Computed values

- ErCo2B2 (space group P-1, #2): PBE cell volume per atom 11.6 A^3/atom
- NaBa2Cd2Bi4 (space group C2/m), no spin: r2SCAN cell volume per atom 34.8 A^3/atom
- EuBeF4 (space group I41/a, #88): r²SCAN+rVV10 cell volume per atom 12.1 A^3/atom
- ScCoAl5 (space group I4/mmm, #139): r2SCAN cell volume per atom 16.1 A^3/atom
- Ge4Te2SeS (space group R3m, #160): PBE cell volume per atom 25.2 A^3/atom
- CsNiO2 (space group Cmce, #64): PBE+U cell volume per atom 19.9 A^3/atom
- MnVF5 (space group C2/m): r²SCAN+U cell volume per atom 13.6 A^3/atom
- AgAlS2 (space group P3m1): r²SCANh cell volume per atom 18.3 A^3/atom; vs measured: volume 18.14 Å³/atom (diffraction)